First-principles data

monoclinic ZrTi<sub>3</sub>Cr<sub>2</sub>N<sub>6</sub> in P2/m, no. 10 was studied in MACE-MPA-0 (machine-learned potential), where its formation energy equals -1.29 eV atom⁻¹.
A nanosheet of 1T-hafnium diselenide (1 layer) was studied in LDA (VWN), where its calculated minimum direct band gap equals 1.330 eV. When bulk HfSe2 (1T, P-3m1) is measured, the smallest direct gap is 2.02 eV (reflectivity).
orthorhombic VMnB<sub>2</sub> in Amm2, no. 38 was studied in DFT-PBEsol, where its DOS within ~0.2 eV of E<sub>F</sub> equals 0.694 states/eV per atom, its avg. Fermi velocity v<sub>F</sub> equals 2.665 10⁵ m/s, its spin polarization near E<sub>F</sub> equals 34.66 % and its highest spin moment of any atom equals 1.363 Bohr magnetons.
The (100) surface of TiSiO4 in Cmmm (6.3 Å film) was studied in DFT-PBE, where its ionization energy equals 7.77 eV.
Within rev-vdW-DF2, trigonal In<sub>2</sub>Ga<sub>2</sub>STe<sub>3</sub> in P3m1, no. 156 is found to have a calculated HOMO-LUMO energy gap ΔE<sub>HL</sub> of 0.134 eV.
Within DFT (LDA), the neutral V<sub>O</sub> defect (next to 1 Ge and 2 Sn) in orthorhombic Sn<sub>2</sub>SiGeO<sub>8</sub> in Immm, no. 71 (24-atom cell, from the pure elements) (remark: doubtful: it includes the strain energy of another functional's geometry) is found to have a formation enthalpy of 4.18 eV.
Within DFT-PBE, orthorhombic VPtNi(010) in Imm2, no. 44 (9.1 Å film) is found to have a surface energy γ of 2.71 J/m².
Within PBE+D3(BJ), SOD-zinc oxide is found to have a mean atomic volume of 14.9 Å3/atom. When ZnO (P63mc) is measured, the volume is 11.90 Å³/atom (293 K, diffraction).
Within DFT-PBE, the (100) surface of PtNi3 in C2/m (8.5 Å film) is found to have an E<sub>vac</sub> − E<sub>F</sub> of 5.22 eV.
The neutral V<sub>B</sub> defect in kotoite (Mg<sub>3</sub>B<sub>2</sub>O<sub>6</sub>) (44-atom cell) was studied in DFT-PBEsol, where its calculated widest gap in the density of states around E<sub>F</sub> equals 3.856 eV and its calculated HOMO-LUMO energy gap ΔE<sub>HL</sub> equals 0.404 eV.
Mg3Zn3S2Se3Te in Pm was studied in DFT (LDA) (remark: doubtful: it includes the strain energy of another functional's geometry), where its formation energy equals -0.91 eV atom⁻¹.
monoclinic lithium hafnate in C2/c, no. 15 was studied in DFT-PBE, where its density equals 6.553 g/cm³, its mean NN distance equals 2.066 Å, its cell parameter a equals 5.439 Å, its lattice constant b equals 8.996 Å, its lattice parameter c equals 5.409 Å and its conventional unit-cell parameter β equals 113.0 deg. Measurements on Li2HfO3 (Cc) find a density of 6.54 g/cm³ (directly measured, not X-ray density).
Within PW91, cubic MnRh(110) in Pm-3m, no. 221 (4.2 Å film) is found to have an E<sub>vac</sub> − E<sub>F</sub> of 4.41 eV.
Within DFT (LDA), a neutral In vacancy (site 3 of 4) in In4GaAlAs6 in P1 (24-atom cell) is found to have a mean outward displacement of first-shell atoms from the defect site of -0.301 Å and a max. displacement of host atoms of 0.500 Å.
Within DFT-PBE, the S<sub>Se</sub> defect in tetragonal lanthanum copper oxyselenide in P4/nmm, no. 129 (1 in 8) is found to have an energy of substitution of -0.12 eV.
Within PBE0@PBE, a (100) slab of CsNa<sub>2</sub>BO<sub>3</sub> (about 9 Å thick, with S for the outermost O) is found to have an electron affinity (EA) of 1.15 eV.
Within DFT-PBE, C49 titanium disilicide(100) (5.3 Å film) is found to have a DOS within ~0.2 eV of E<sub>F</sub> of 0.934 states/eV per atom.
trigonal InGaAlSb<sub>3</sub> in P3m1, no. 156 was studied in DFT-PBEsol, where its formation energy equals -0.08 eV atom⁻¹.
D023 zirconium trialuminide(100) (10.0 Å film) was studied in DFT-PBEsol, where its E<sub>vac</sub> − E<sub>F</sub> equals 4.33 eV. Experimentally, ZrAl3 (phase not stated) has a work function of 3.31 eV (1400 K, approximate).
Within r2SCAN+D4, rhombohedral Bi<sub>2</sub>Te<sub>2</sub>S in R-3m, no. 166 is found to have an effective mass of electrons of 0.08 mₑ.
Within HSE06@PBE, Y<sub>2</sub>Si<sub>3</sub>N<sub>4</sub>O<sub>3</sub> melilite(100) (3.8 Å film) is found to have a calculated minimum direct band gap of 3.924 eV.
rhombohedral Al<sub>2</sub>AsSb in R3m, no. 160 was studied in LAK, where its calculated minimum direct band gap equals 1.090 eV.
orthorhombic HfW(100) in Cmmm, no. 65 (10.0 Å film) was studied in DFT (LDA), where its DOS within ~0.2 eV of E<sub>F</sub> equals 1.374 states/eV per atom.
Within SevenNet-l3i5+D3(BJ) (machine-learned potential), zinc-blende CdTe in F-43m is found to have a formation energy of -0.37 eV atom⁻¹. Experiment gives it a formation enthalpy of -101 kJ/mol (at 298 K, by metal solution calorimetry).
Within DFT-PBEsol, cubic Al<sub>2</sub>Ti(111) in Fm-3m, no. 225 (14.2 Å film) (remark: doubtful: the cells may differ in a second way, such as a distortion that only some of them made, so their differences needn't come from the stated change) is found to have a surface energy γ of 0.41 J/m².
hexagonal Pr<sub>2</sub>Co<sub>2</sub>I in P6<sub>3</sub>/mmc, no. 194 was studied in PET-OMat-S (machine-learned potential), where its mean atomic volume equals 25.0 Å3/atom.
Within DFT-r2SCAN, the (001) surface plane of chlorargyrite (silver chloride) (5.6 Å film) is found to have an ionization energy of 6.04 eV. As measured, AgCl (Fm-3m) has an ionisation energy of 7.55 eV (UPS).
A nanosheet of rhombohedral BiSbSe<sub>3</sub> in R3m, no. 160 (2 layers) was studied in DFT (LDA) (remark: doubtful), where its ionization energy equals 5.54 eV.
Sb substituting for Se in a sheet of Al2TeSe (1 in 9) was studied in DFT-PBEsol, where its calculated widest gap in the density of states around E<sub>F</sub> equals 1.200 eV and its calculated HOMO-LUMO energy gap ΔE<sub>HL</sub> equals 0.192 eV.
The (10-10) surface of SnO2 in P3121 (10.6 Å film) was studied in DFT-PBEsol, where its electron affinity (EA) equals 6.40 eV. In experiments on SnO2 (P42/mnm), the electron affinity is 5 eV.
Within DFT-PBEsol, orthorhombic Ga<sub>5</sub>As<sub>4</sub>Sb in Imm2, no. 44 is found to have a mean atomic volume of 24.1 Å3/atom.
tetragonal rhodium dioxide(001) in P4<sub>2</sub>/mnm, no. 136 (6.2 Å film) was studied in DFT-PBE, where its ionization energy equals 5.32 eV.